Calculated properties

- ZrVN2 (Pmm2): PET-OMat-S (machine-learned potential) shear modulus (VRH average) 161.6 GPa, isotropic Young's modulus in the Voigt–Reuss–Hill (VRH) scheme 401.8 GPa, νH 0.243, isotropic aggregate VP 8.408 km s⁻¹, transverse wave speed cT in a polycrystalline solid 4.897 km s⁻¹, Debye temperature derived from elastic moduli 738.9 K
- CuAlO2 (R3m): SevenNet-0 (machine-learned potential) volume per atom 11.3 A^3/atom; vs lab value: CuAlO2 (R-3m): volume = 10.04 Å³/atom (diffraction)
- TiMoPt2Ni2 (C2/m), -1% biaxial strain in the (001) plane: PBE lattice constant a 8.702 Å, cell parameter along the b axis 2.733 Å, unit cell dimension c 7.673 Å, mass density 12.93 g/cm³, average nearest-neighbor distance 2.632 Å, minimum first-shell distance around Ti 2.687 Å
- BaAl2HfO6 (R32): SevenNet-0+D3(BJ) (machine-learned potential) volume per atom 10.8 A^3/atom
- Ge2SSe (R-3m): PET-OMat-S (machine-learned potential) (remark: without LO-TO splitting) ω_max(Γ) 178 cm^-1
- Hg6S5Se (P3m1): PET-MAD-S 1.6 (machine-learned potential) stiffness matrix element C44 10.34 GPa, νH 0.389, isotropic aggregate VP 3.041 km s⁻¹, transverse wave speed cT in a polycrystalline solid 1.295 km s⁻¹, Debye temperature derived from elastic moduli 145.7 K
- GaAlPSb (P3m1): PBEsol (remark: without LO-TO splitting) ω_max(Γ) 416 cm^-1
- La2NiTi3O10 (I-4m2), +1.5% biaxial strain in the (110) plane: SevenNet-0 (machine-learned potential) strain energy 3.591 meV/atom, mean in-plane stress σ∥ (positive = tensile) 3.072 GPa
- Hg3Zn (Pm-3m): PET-OMat-S (machine-learned potential) volume per atom 26.7 A^3/atom
- GaAlN2 (P3m1): PBEsol volume per atom 10.9 A^3/atom
- zinc-blende GeC (F-43m), +2.4% uniaxial strain along [111]: PBE volume per atom 12.5 A^3/atom
- Mo6PbS8 (R-3), +3% biaxial strain in the (0001) plane: PBEsol volume per atom 19.1 A^3/atom; vs lab value: unstrained Mo6PbS8 (R-3): volume = 18.63 Å³/atom (diffraction)
- MgCdNi4O8 (I-4m2): PBE net magnetization 0.28 μ_B/atom
- EuCu6Al6 (C2/m): PBE+U volume per atom 15.1 A^3/atom
- BSb, nanosheet, +1% biaxial strain in its plane: PBE calculated direct band gap 0.369 eV
- Al3PAs2 (Imm2): PET-OMat-S (machine-learned potential) bulk modulus B 72 GPa
- In2SeS (R3m), +2.25% shear strain between [1-100] and [0001]: SevenNet-l3i5+D3(BJ) (machine-learned potential) softest optical mode frequency at q = 0 (negative if unstable) 33.76 cm^-1
- Ge2SiC (Pmm2): PBEsol lattice constant a 3.344 Å, cell parameter along the b axis 3.801 Å, unit cell dimension c 10.49 Å, mass density 4.618 g/cm³, average nearest-neighbor distance 2.160 Å, minimum first-shell distance around C 1.919 Å
- W5Mo2 (Fmmm), +1.2% uniaxial strain along [010]: EAM (force field) strain energy 2.688 meV/atom, uniaxial tensile stress (negative in compression) 4.549 GPa
- CdBe4S3Se2 (R3m): PBEsol stiffness matrix element C13 41.93 GPa, stiffness matrix element C33 183.5 GPa, stiffness matrix element C44 35.50 GPa, νH 0.268, isotropic aggregate VP 5.904 km s⁻¹, transverse wave speed cT in a polycrystalline solid 3.323 km s⁻¹
- Ga2SeS, nanosheet: PBE+D3 effective mass of electrons 0.19 m_e
- Pb2InTaO6 (Pmm2): r²SCAN+rVV10 (remark: doubtful: it includes the strain energy of another functional's geometry) enthalpy of formation -2.15 eV per atom
- Na3VO4 (I-42m), +2.4% biaxial strain in the (001) plane: PBEsol lattice constant a 5.119 Å, unit cell dimension c 9.191 Å, mass density 2.536 g/cm³, average nearest-neighbor distance 1.946 Å, minimum first-shell distance around V 1.723 Å, d_max from V to its first coordination shell 1.723 Å; vs lab value: unstrained Na3VO4 (cubic): density = 2.722 g/cm³
- InCu2 (P-3m1): r²SCAN mass density 8.555 g/cm³, average nearest-neighbor distance 2.589 Å, lattice constant a 2.949 Å, unit cell dimension c 6.236 Å, mean bond length between the In site and its 12 nearest neighbours 2.869 Å
- BaPbO3 (Imma), +1% uniaxial strain along [100]: r²SCAN lattice constant a 6.113 Å, cell parameter along the b axis 8.530 Å, unit cell dimension c 6.110 Å, mass density 8.183 g/cm³, average nearest-neighbor distance 2.278 Å, minimum first-shell distance around Pb 2.171 Å; vs lab value: BaPbO3 (orthorhombic distorted perovskite, Imma): a = 6.02, b = 6.063, c = 8.501 Å (ceramic, 300 K, Ibmm setting, X-ray powder diffraction, on the paper's own axes); unstrained BaPbO3 (perovskite type): density = 8.352 g/cm³ (X-ray cell volume)
- ScYAl2O6 (R32): HSEsol calculated VBM–CBM gap 5.83 eV
- Hf4ZrO10 (C2/m): PBEsol calculated VBM–CBM gap 3.60 eV
- SnSi3O8 (P3m1): SevenNet-0 (machine-learned potential) volume per atom 19.8 A^3/atom
- HfPtSe2Te2 (P2/m), at 6 GPa: r²SCAN d_max from Pt to its first coordination shell 2.759 Å, (V − V0)/V0 -14.20 %
- CoTi (Pm-3m): r²SCAN net magnetization 0.43 μ_B/atom
- RuNiSi4 (R-3m), at 1.5 GPa: PBEsol (V − V0)/V0 -0.897 %
- HfPtS2Te2 (Pm), +2% biaxial strain in the (001) plane: LDA DOS within ~0.2 eV of EF 0.130 states/eV per atom